When AgScO2 (space group P63/mmc, no. 194) (in the AgGaO2 lattice) is calculated with HSE03, the calculated lowest direct band-gap energy E_dir is 3.647 eV.
We ran PBE0@PBE on 6H-carborundum (uniaxial strain ∥ [0001]: +1.6%) and found that its calculated lowest direct band-gap energy E_dir is 4.771 eV. Measurements on unstrained SiC (3C, F-43m) find a smallest direct gap of 6.0 eV (298 K).
We ran DFT (r2SCAN) on fluorite ceric oxide (under 5 GPa pressure) and found that its calculated lowest direct band-gap energy E_dir is 2.343 eV. Experimentally, CeO2 (cubic fluorite, Fm-3m) at ambient pressure has a smallest direct gap of 3.27 eV (powder, UV-vis absorption).
We ran GW (G0W0@PBE) on fluorite cadmium difluoride and found that its calculated lowest direct band-gap energy E_dir is 6.154 eV. In the lab, CdF2 (Fm-3m) shows a smallest direct gap of 8.7 eV.
When YGaN2 (space group P-4m2) (on the lattice of InGaN2) is calculated with DFT (PBEsol), the calculated lowest direct band-gap energy E_dir is 1.786 eV.
When antifluorite dilithium telluride (space group Fm-3m, no. 225) is calculated with DFT (PBE), the calculated lowest direct band-gap energy E_dir is 3.139 eV.
We ran GW (G0W0@PBE) on BeTe (space group F-43m) and found that its calculated lowest direct band-gap energy E_dir is 4.719 eV. Experiment gives it a smallest direct gap of 4.1 eV (zinc blende, 300 K, optical reflection).
When TiSiC2 (space group P-4m2, no. 115) is calculated with GW (G0W0@PBEsol), the calculated lowest direct band-gap energy E_dir is 1.106 eV.
When Ga2PSb (space group I-42d) (on the lattice of Ga2PAs) is calculated with hybrid DFT (HSE06), the calculated lowest direct band-gap energy E_dir is 1.689 eV.
We ran PBE+D3(BJ) on B1 barium monosulfide (+2.4% biaxial strain parallel to (001)) and found that its calculated lowest direct band-gap energy E_dir is 2.492 eV. Experiment gives unstrained BaS (NaCl structure, Fm-3m) a smallest direct gap of 3.94 eV (2 K, at X).
When SnGeSSe (space group R3m) (-1.5% biaxial strain in the (0001) plane) is calculated with revPBE (remark: doubtful: the gap is so narrow that the bands may be crossed or inverted), the calculated lowest direct band-gap energy E_dir is 0.220 eV.
When B2PSb (space group R3m) (+3% uniaxial strain along [0001], other dimensions held) is calculated with PBE0@PBE, the calculated lowest direct band-gap energy E_dir is 2.962 eV.
We ran DFT (r2SCAN) on wurtzite Si0.5Ge0.5 (space group P63mc, no. 186) (+3.6% biaxial strain parallel to (0001)) (remark: doubtful: the gap is so narrow that the bands may be crossed or inverted) and found that its calculated lowest direct band-gap energy E_dir is 0.137 eV.
When potassium iodide (space group Fm-3m, no. 225) is calculated with hybrid DFT (HSE06), the calculated lowest direct band-gap energy E_dir is 5.126 eV. Experimentally, it has an optical gap of 5.8 eV (lowest absorption peak).
When wurtzite BP (space group P63mc) (at 6 GPa) is calculated with r2SCAN+rVV10, the calculated lowest direct band-gap energy E_dir is 2.938 eV. Experiment gives BP (F-43m) a smallest direct gap of 4.25 eV (film, photo- and electroreflectance).
When CsO (space group Immm) is calculated with DFT (PBEsol), the calculated lowest direct band-gap energy E_dir is 1.778 eV.